Computed values

With DFT-LDA, we obtain for LiMgPtSb (space group F4̄3m) (compare: mixture) a V_0 (LDA) of 16.36 Å3/atom and a LDA formation energy of -0.649 eV atom⁻¹.
With DFT-LDA, we obtain for Mo₅SiSb₂ (space group I4/mcm) (compare: mixture) a V_0 (LDA) of 15.76 Å3/atom and a LDA formation energy of 0.036 eV atom⁻¹.
When Pd3Pb (Pm-3m) is measured, the volume is 16.16 Å³/atom (diffraction) and the formation enthalpy is -118.4 kJ/mol (high-temperature direct synthesis calorimetry). With DFT-LDA, we obtain for Pd3Pb (space group Pm-3m) (compare: elements) a V_0 (LDA) of 15.99 Å3/atom and a LDA formation energy of -0.307 eV atom⁻¹.
With DFT-LDA, we obtain for Hf₂Ti₅Al₁₃ (space group Pmmm) (compare: mixture) a V_0 (LDA) of 15.66 Å3/atom and a LDA formation energy of -0.434 eV atom⁻¹.
As measured, Ni2Si (Pnma) has a volume of 10.87 Å³/atom (diffraction) and a formation enthalpy of -132 kJ/mol (anti-PbCl2 type, low-temperature form, 298 K). Calculations on Ni₂Si (space group Pnma) (compare: mixture) with DFT-LDA yield a V_0 (LDA) of 10.32 Å3/atom and a LDA formation energy of -0.645 eV atom⁻¹.
Experiment gives BaAu2 (P6/mmm) a volume of 27.44 Å³/atom (diffraction). Calculations on BaAu2 (space group P6/mmm) (compare: mixture) with DFT-LDA yield a V_0 (LDA) of 26.14 Å3/atom and a LDA formation energy of -0.691 eV atom⁻¹.